PET-OMat-S (machine-learned potential) gives Cu₂HgBrCl₂I [P1, triclinic] (biaxially strained by +1.6% in the (001) plane) (remark: without LO-TO splitting) an ω_max(Γ) of 222 1/cm. rev-vdW-DF2 predicts that GeGaAsTe [P3m1, trigonal] (remark: without LO-TO splitting) has an ω_max(Γ) of 280 1/cm. PET-MAD-S 1.6 (machine-learned potential) gives TlScCdF₆ [P312, trigonal] (remark: without LO-TO splitting) an ω_max(Γ) of 482 1/cm. DFT-PBEsol predicts that 2H-cuprous aluminate (biaxially strained by -1.2% in the (112̄0) plane) (remark: without LO-TO splitting) has an ω_max(Γ) of 853 1/cm. Measurements on unstrained CuAlO2 (rhombohedral delafossite, R-3m) find a highest zone-centre phonon of 767.2 cm⁻¹ (Raman spectroscopy). DFT-PBEsol predicts that Ba₂SF₂ [P3̄m1, trigonal] (remark: without LO-TO splitting) has an ω_max(Γ) of 261 1/cm. DFT (r2SCAN) predicts that AgNi₄Sn [F4̄3m, cubic] (fixed AgCu₄Sn cell) (remark: without LO-TO splitting) has an ω_max(Γ) of 291 1/cm. BEEF-vdW predicts that InGaSTe [P3̄m1, trigonal] ((0001) biaxial strain, ε∥ = -1.5%, ε⊥ = 0) (remark: without LO-TO splitting) has an ω_max(Γ) of 267 1/cm. DFT (r2SCAN) gives double perovskite strontium aluminum tantalate (+1.2% [001] uniaxial strain) (remark: without LO-TO splitting) an ω_max(Γ) of 863 1/cm. hybrid DFT (HSE06) gives HfIrGe [P-6m2] (remark: without LO-TO splitting) an ω_max(Γ) of 247 1/cm. DFT (LDA) predicts that NbRu₂Ga [Fm3̄m, cubic] (fixed VRu₂Ga cell) (remark: without LO-TO splitting) has an ω_max(Γ) of 283 1/cm. DFT-PBEsol gives ZrVW₂ [P4/mmm, tetragonal] (remark: without LO-TO splitting) an ω_max(Γ) of 292 1/cm. DFT (r2SCAN) predicts that Nb₄Mo₃Ir [Pmmm, orthorhombic] (remark: without LO-TO splitting) has an ω_max(Γ) of 255 1/cm. SevenNet-0 (machine-learned potential) gives YRu2Zn2C [P4/mmm] (remark: without LO-TO splitting) an ω_max(Γ) of 383 1/cm. PET-OMat-S (machine-learned potential) predicts that CdMg₂S₂Se [Imm2, orthorhombic] (remark: without LO-TO splitting) has an ω_max(Γ) of 325 1/cm. PET-OMat-S (machine-learned potential) predicts that niobium gallium carbide (Nb₂GaC) [R3m, rhombohedral] (remark: without LO-TO splitting) has an ω_max(Γ) of 626 1/cm. DFT (r2SCAN) gives MgZn₅S₂Te₄ [P3m1, trigonal] (P = 6 GPa) (remark: without LO-TO splitting) an ω_max(Γ) of 429 1/cm. DFT (LDA) predicts that HfTe [I41md] (remark: without LO-TO splitting) has an ω_max(Γ) of 191 1/cm. PET-OMat-S (machine-learned potential) predicts that WCu₂Ni [P4/mmm, tetragonal] (fixed WRu₂Ni cell) (remark: without LO-TO splitting) has an ω_max(Γ) of 189 1/cm. rVV10 gives HfZr2S6 [R-3] (remark: without LO-TO splitting) an ω_max(Γ) of 315 1/cm. DFT-PBEsol predicts that Tl₂BaSn₂Te₄ [C2/m, monoclinic] (remark: without LO-TO splitting) has an ω_max(Γ) of 144 1/cm. PBEsol+D3(BJ)-ATM+SOC predicts that rutile tin dioxide [P4₂/mnm, tetragonal] (remark: without LO-TO splitting) has an ω_max(Γ) of 747 1/cm. As measured, it has a highest zone-centre phonon of 779.5 cm⁻¹ (rutile, powder, 80 K, Raman spectroscopy). PET-OMat-S (machine-learned potential) predicts that Y₃PTe₂ [P3̄m1, trigonal] (remark: without LO-TO splitting) has an ω_max(Γ) of 285 1/cm. DFT (r2SCAN) predicts that FeGa [Pm3̄m, cubic] (fixed FeAl cell) (remark: without LO-TO splitting) has an ω_max(Γ) of 284 1/cm. DFT-PBEsol predicts that MgTaCu2 [P4/mmm] (remark: without LO-TO splitting) has an ω_max(Γ) of 263 1/cm.